WS2 [No. 194], +2% equibiaxial strain in (0001) by PBE0@PBE → computed band gap 1.98 eV; vs observed: unstrained WS2 (P63/mmc): band gap = 1.35 eV (indirect)
InCu2YO4 [No. 164] by HSE06 → computed band gap 1.96 eV
wurtzite GaN [No. 186], +1.5% (0001) biaxial strain, out-of-plane dimension fixed by GW (G0W0@PBE) → computed band gap 2.54 eV; vs observed: unstrained GaN (wurtzite, P63mc): band gap = 3.5 eV
RbSO2F [No. 11] by HSE06@PBE → computed band gap 5.73 eV
Ge2Sc2Se5 [No. 164] by PBE+rVV10L → computed band gap 0.74 eV
nitratine (NaNO3), +2.4% equibiaxial strain in (0001) by PBE+D3 → computed band gap 3.05 eV
BiInNi2 [No. 99], under 4 GPa pressure by PBE → computed band gap 0.00 eV
PbCsClI2 [No. 47], under 2 GPa pressure by HSE06 → computed band gap 3.08 eV